Calculated properties

Q: What does DFT (PBE) give for PdCo2Mn (P4mm, #99)?
A: The volume is 12.9 Å³ per atom.

Q: What does DFT-LDA give for a V(S)× center (next to 4 Cd) in Hg3Cd3S2Se4 (P3m1, #156) (36-atom supercell, elemental reference states) (remark: doubtful: it includes the strain energy of another functional's geometry)?
A: The formation energy is 3.37 eV.

Task: estimate the r2SCAN meta-GGA result for tellurium (Te) (C2, #5) (remark: doubtful: the gap is so narrow that the bands may be crossed or inverted).
Answer: computed band gap 0.10 eV
Experimentally, Te (P3121) has a band gap of 0.32 eV (298 K).

Task: estimate the DFT-LDA result for the (010) surface of MnNiP (Pnma) (6.9 Å film).
Answer: density of states within about 0.2 eV of the Fermi level 0.867 states/eV per atom, spin polarisation near the Fermi level -21.99 % and largest spin moment on one atom 3.014 μB

Q: What does r2SCANh give for CsMnI3 (P63/mmc)?
A: The computed widest gap near the Fermi level is 3.848 eV, the computed gap between filled and empty levels is 3.848 eV and the largest spin moment on one atom is 4.508 μB.
In experiments on it, the ordered moment is 3.7 μB (powder, for Mn, neutron diffraction).

Task: estimate the PET-OMAD-S (machine-learned potential) result for a Te(i)× center in WTaTe4 (P-6m2, #187) (24-atom supercell, elemental reference states) (remark: doubtful: it includes the strain energy of another functional's geometry).
Answer: formation energy 2.55 eV

Task: estimate the DFT-LDA result for Ge2SSe (Pmc21).
Answer: formation energy -0.30 eV per atom

Task: estimate the MACE-MPA-0 (machine-learned potential) result for a (001)-oriented surface of VTa2C3 (Immm, #71) (d_slab = 9.3 Å).
Answer: surface energy 2.73 J/m²

Q: What does optB88-vdW give for the (110) surface of gamma-CuI (F-43m) (10.5 Å film)?
A: The electron affinity is 3.17 eV.
Experiment gives CuI (F-43m) an electron affinity of 3 eV.

Q: What does DFT-LDA give for an atomically thin sheet of PtSnSe4?
A: The mean electron effective mass is 0.44 electron masses.

Task: estimate the DFT (PBE) result for YTaGa6 (I4mm).
Answer: density of states within about 0.2 eV of the Fermi level 0.325 states/eV per atom, shear modulus (Hill average) 53.41 GPa, Young's modulus (Hill average) 132.1 GPa, elastic constant C11 150.8 GPa, elastic constant C12 59.01 GPa and elastic constant C13 53.45 GPa

Q: What does DFT (PBEsol) give for H substituting for C in Si4GeC3 (P-43m) (1 in 12)?
A: The density of states within about 0.4 eV of the Fermi level is 0.070 states/eV per atom.

Task: estimate the DFT (PBEsol) result for the (001) surface of Na3AsS4 (I-43m) (17.5 Å film).
Answer: computed band gap 1.54 eV

Q: What does HSE06 hybrid DFT give for a P(N)× center (site 1 of 3) in Al2Ga4N3P3 (P3m1, #156) (36-atom supercell)?
A: The computed gap between filled and empty levels is 0.054 eV.

Q: What does DFT-LDA give for zinc-blende GaSb (F-43m)?
A: The volume is 27.8 Å³ per atom.

Q: What does vdW-DF-cx give for a (100)-oriented surface of GaCa (Cmcm, #63) (d_slab = 7.9 Å)?
A: The work function is 2.28 eV.

Q: What does MACE-MPA-0 (machine-learned potential) give for CdBeO2 (Pmn21, #31)?
A: The bulk modulus is 134 GPa.

Q: What does DFT (PBE) give for Ni4CuAgTe8 (F-43m) (remark: doubtful: it includes the strain energy of another functional's geometry)?
A: The energy of mixing from Ni2AgTe4 and Ni2CuTe4 in the Fd-3m structure is 5.323 meV/atom.

Task: estimate the SevenNet-l3i5 (machine-learned potential) result for Na2Li2Ba3SrH12 (P-4m2).
Answer: formation energy -0.40 eV per atom

Task: estimate the DFT (PBE) result for a neutral Si vacancy (site 3 of 8) in GeSi15 (Amm2) (32-atom cell).
Answer: computed gap between filled and empty levels 0.000 eV

Task: estimate the DFT (PBEsol) result for a Zn(Si) center in B20 cobalt monosilicide (P213, #198) (1 in every 16 substituted) (remark: doubtful: the moment doesn't fit the electron count, so bands are partly filled on this k-mesh).
Answer: net spin moment of the cell 1.378 μB and largest spin moment on one atom 0.134 μB

Task: estimate the PET-MAD-S 1.6 (machine-learned potential) result for Pb2Si4C5Ge (Pm, #6).
Answer: bulk modulus 135 GPa

Task: estimate the r2SCAN meta-GGA result for the (010) surface of MgZnO2 (C2/m) (4.5 Å film).
Answer: surface energy 2.20 J/m²

Task: estimate the DFT-LDA result for a V(Al)× center (site 1 of 2) in dhcp aluminum (48-atom supercell) (remark: doubtful).
Answer: density of states within about 0.4 eV of the Fermi level 0.431 states/eV per atom